First-principles data

We ran r²SCAN+rVV10 on K4BaV2S8 in Ibam (remark: without LO-TO splitting) and found that its highest zone-center phonon frequency is 520 cm-1.

We ran r²SCAN+rVV10 on AgAlI4 in I-4 (remark: without LO-TO splitting) and found that its highest zone-center phonon frequency is 330 cm-1.

We ran r²SCAN+rVV10 on MgGa2Te4 in I-42m (remark: without LO-TO splitting) and found that its highest zone-center phonon frequency is 264 cm-1.

We ran r²SCAN+rVV10 on NaIn2AlTe4 in I222 (remark: without LO-TO splitting) and found that its highest zone-center phonon frequency is 304 cm-1.

We ran r²SCAN on Tc5ZnGa3Si6 in C2 (remark: without LO-TO splitting) and found that its highest zone-center phonon frequency is 443 cm-1.

We ran r²SCAN on Cs2Rb2MoO5 in C2 (remark: without LO-TO splitting) and found that its highest zone-center phonon frequency is 794 cm-1.

When Cu2CoRhO4 in C2/m is calculated with r²SCAN (remark: without LO-TO splitting), the highest zone-center phonon frequency is 704 cm-1.

We ran r²SCAN+rVV10 on MgSiF6 in Imma (remark: without LO-TO splitting) and found that its highest zone-center phonon frequency is 832 cm-1.

When CaZn2P2 in P-3m1 is calculated with r²SCAN+rVV10 (remark: without LO-TO splitting), the highest zone-center phonon frequency is 307 cm-1.

We ran GGA-PBEsol on KCa4(BO3)3 in Ama2 (remark: without LO-TO splitting) and found that its highest zone-center phonon frequency is 1295 cm-1.

We ran r²SCAN on wurtzite ZnS in P6_3mc (remark: without LO-TO splitting) and found that its highest zone-center phonon frequency is 339 cm-1. As measured, ZnS (F-43m) has a highest zone-centre phonon of 277 cm⁻¹ (Raman scattering at room temperature).

We ran HSE on Rb2CaMg(BO3)2 in P-3m1 (remark: without LO-TO splitting) and found that its highest zone-center phonon frequency is 1175 cm-1.

When Cs2PoSeS in Imm2 is calculated with r²SCAN (remark: without LO-TO splitting), the highest zone-center phonon frequency is 221 cm-1.

We ran r²SCAN+rVV10 on PdOsAs2Se2 in P2_1 (remark: without LO-TO splitting) and found that its highest zone-center phonon frequency is 287 cm-1.

When CaMgTi2O6 in R3 is calculated with r²SCAN (remark: without LO-TO splitting), the highest zone-center phonon frequency is 814 cm-1.

We ran r²SCAN on Ca3Mg3Te2O12 in R3 (remark: without LO-TO splitting) and found that its highest zone-center phonon frequency is 773 cm-1.

When TiTaN3 in R3c is calculated with r²SCAN (remark: without LO-TO splitting), the highest zone-center phonon frequency is 855 cm-1.

When K3BAs2 in C2/c is calculated with r²SCAN+rVV10 (remark: without LO-TO splitting), the highest zone-center phonon frequency is 1000 cm-1.

When CaMgZr2N4 in R3m is calculated with r²SCAN (remark: without LO-TO splitting), the highest zone-center phonon frequency is 747 cm-1.

We ran r²SCAN on AgSCN in P6_3mc (remark: without LO-TO splitting) and found that its highest zone-center phonon frequency is 2218 cm-1. Experimentally, AgSCN (C2/c) has a highest zone-centre phonon of 2150 cm⁻¹ (powder, Raman).

When Mo3O9·H2O in Cm is calculated with r²SCAN+rVV10 (remark: without LO-TO splitting), the highest zone-center phonon frequency is 3734 cm-1.

When hexagonal La(OH)3 in P63/m is calculated with HSE (remark: without LO-TO splitting), the highest zone-center phonon frequency is 3867 cm-1. As measured, it has a highest zone-centre phonon of 3616 cm⁻¹ (hexagonal, powder, FT-IR).

When VO2(OH) in Cc is calculated with r²SCAN+rVV10 (remark: without LO-TO splitting), the highest zone-center phonon frequency is 3338 cm-1.

When Ba2BN2Cl in R-3m is calculated with r²SCAN+rVV10 (remark: without LO-TO splitting), the highest zone-center phonon frequency is 1745 cm-1.

We ran r²SCAN on Li3BiBr6 in R3 (remark: without LO-TO splitting) and found that its highest zone-center phonon frequency is 249 cm-1.

When (C4H5O2N3)(NH3) in P1 is calculated with HSE06+D3 (remark: without LO-TO splitting), the highest zone-center phonon frequency is 3615 cm-1.

When BaC4O4 in I4/mcm is calculated with HSE (remark: without LO-TO splitting), the highest zone-center phonon frequency is 1871 cm-1.

We ran r²SCAN on KNa2Li(SO4)2 in P-3 (remark: without LO-TO splitting) and found that its highest zone-center phonon frequency is 1214 cm-1.

When LiC2O2 in C2/m is calculated with r²SCAN (remark: without LO-TO splitting), the highest zone-center phonon frequency is 1850 cm-1.

We ran r²SCAN+rVV10 on WAs2Te2 in P3m1 (remark: without LO-TO splitting) and found that its highest zone-center phonon frequency is 315 cm-1.

When RbNa2BN2 in Immm is calculated with r²SCAN (remark: without LO-TO splitting), the highest zone-center phonon frequency is 1667 cm-1.

When KI3O8 in P-42_1m is calculated with r²SCAN (remark: without LO-TO splitting), the highest zone-center phonon frequency is 849 cm-1.